| formula | symmetry | system | functional | remark | result | measured |
|---|---|---|---|---|---|---|
| W3MoS12 | P4 | - | PBEsol | - | formation energy -0.4 eV/atom | - |
| maricite-type sodium manganese(II) phosphate | - | biaxial ε_∥ = -1%, (100) plane | r2SCAN | not the ground state | magnetic moment 0.7 μB per atom | - |
| Zr₃Ge₃N₈ | Imm2 | +1% uniaxial deformation along [001] | HSE06@PBE | - | computed minimum direct energy gap 2.129 eV | - |
| PtNi₃ | C2/m | NM calculation | RPBE | - | relative energy E_rel (FM-initialized state taken as zero) 66.41 meV per Ni atom | - |
| ordered Mg₀.₅Zn₀.₅GeO₃ | R3 | - | rigid-ion Morse (force field) | without LO-TO splitting | maximum zone-center phonon frequency (no LO-TO splitting) 865 cm-1 | - |
| manganese(II) selenide (MnSe) | I-4m2 | fixed MnS cell | PBE | - | mean NN distance 2.376 Å; avg. NN distance at the Se site (4 neighbors) 2.376 Å | - |
| NbWS₄ | P-6m2 | - | optB86b-vdW | - | formation energy -1.1 eV/atom | - |
| TiRu₂Ag | Fm-3m | - | rSCAN | - | density of states N(E) averaged over approximately E_F ± 0.2 eV 1.030 states/eV per atom; average Fermi velocity 3.073 10⁵ m/s | - |
| tetragonal strontium titanium oxide | I4/mcm | - | PW91 | - | effective mass of electrons 0.62 m0 | electron mass = 1.5 m_e (single crystal, quantum oscillations) |
| lithium hexafluorophosphate (LiPF₆) | R-3 | biaxial ε_∥ = +2%, (0001) plane | PBE+D4 | - | effective mass of electrons 0.87 m0 | - |
| ordered Ge₀.₅Sn₂.₅N₄ | Pm | +3% biaxial (001) strain at constant perpendicular cell length | MACE-MPA-0 (machine-learned potential) | - | strain energy 23.98 meV/atom; mean in-plane stress (negative in compression) 7.233 GPa | - |
| SrCeH₆ | R-3m | [0001]–[1-100] shear strain: +2.25% | PBEsol | - | magnetic moment 0.0 μB per atom | - |
| HfFe₅Sn₂Ge₂ | Cm | - | PBE | - | magnetic moment 0.8 μB per atom | - |
| ScTa | Pmmn | - | PBE | - | average volume per atom 21 Å³/atom | - |
| Sr₂RuNbO₆ | I4/m | biaxial ε_∥ = -4.5%, (001) plane | optB88-vdW | - | density of states N(E) averaged over approximately E_F ± 0.2 eV 0.317 states/eV per atom; spin polarisation near the Fermi level -73.93 %; maximum local spin moment 0.673 Bohr magnetons | - |
| LuSmTe2 | R-3m | - | PBEsol | - | calculated density 8.366 g/cm3; mean NN distance 3.031 Å; cell length a 4.305 Å; lattice constant c 21.53 Å; avg. NN distance at the Sm site (6 neighbors) 3.139 Å | - |
| rhombohedral barium titanium oxide | - | biaxial ε_∥ = -2%, (0001) plane | revPBE | - | strain energy 9.587 meV/atom; mean in-plane stress (negative in compression) -5.620 GPa | - |
| Nb3WPt4Si4 | Pm | - | MACE-MPA-0 (machine-learned potential) | without LO-TO splitting | maximum zone-center phonon frequency (no LO-TO splitting) 380 cm-1 | - |
| ordered SrHf₀.₅Zr₀.₅O₃ | Pmna | - | PBE | - | average volume per atom 14 Å³/atom | - |
| V₂TaMoP₄ | P-6m2 | - | revPBE | - | density of states N(E) averaged over approximately E_F ± 0.4 eV 0.413 states/eV per atom | - |
| ordered Sn₀.₅Si₀.₅O₂ | Imm2 | - | rigid-ion Morse (force field) | without LO-TO splitting | maximum zone-center phonon frequency (no LO-TO splitting) 1025 cm-1 | - |
| Ni₂Cu₃ | C2/m | - | MACE-MPA-0 (machine-learned potential) | - | lowest zone-center optical phonon frequency (negative if imaginary) 131.1 cm-1 | - |
| PbHgS₂ | R-3m | external pressure of 6 GPa | rev-vdW-DF2 | - | computed bandgap energy 0.0 eV | - |
| Na2TiMn3O8 | Cc | - | PBE+U | - | magnetic moment 0.8 μB per atom | - |
| half-Heusler YNiBi | - | - | MACE-MPA-0 (machine-learned potential) | - | arithmetic mean of the Voigt and Reuss shear moduli 51.53 GPa; VRH-averaged elastic modulus E 131.4 GPa; elastic stiffness c11 175.7 GPa; elastic stiffness c12 58.45 GPa; elastic stiffness c44 47.27 GPa; polycrystalline Poisson's ratio ν (Hill average) 0.275 | - |
| AgTlTe | Pnma | biaxial ε_∥ = +0.8%, (001) plane | PET-OMAD-S (machine-learned potential) | - | strain energy 0.310 meV/atom; mean in-plane stress (negative in compression) 0.225 GPa | - |
| chalcopyrite-type zinc tin diphosphide | - | biaxial ε_∥ = +0.8%, (100) plane | PET-OMAD-S+D3(BJ) (machine-learned potential) | - | strain energy 0.814 meV/atom; mean in-plane stress (negative in compression) 0.755 GPa | - |
| CsNaF2 | R-3m | - | SevenNet-0 (machine-learned potential) | - | average volume per atom 20 Å³/atom | - |
| TaNbO₅ | P2/m | biaxial ε_∥ = +1.2%, (001) plane | PBEsol | - | average volume per atom 18 Å³/atom | - |
| In₄GaAlAs₆ | P3m1 | - | PET-OMAD-S (machine-learned potential) | - | formation energy -0.2 eV/atom | - |
| ordered In₀.₇₅Al₀.₂₅Sb | Cm | - | PBEsol | - | computed bandgap energy 0.0 eV | - |
| Ba₂TiVO₆ | P4/mmm | - | rSCAN | - | density of states N(E) averaged over approximately E_F ± 0.2 eV 0.209 states/eV per atom; spin polarisation near the Fermi level 99.96 %; maximum local spin moment 0.985 Bohr magnetons | - |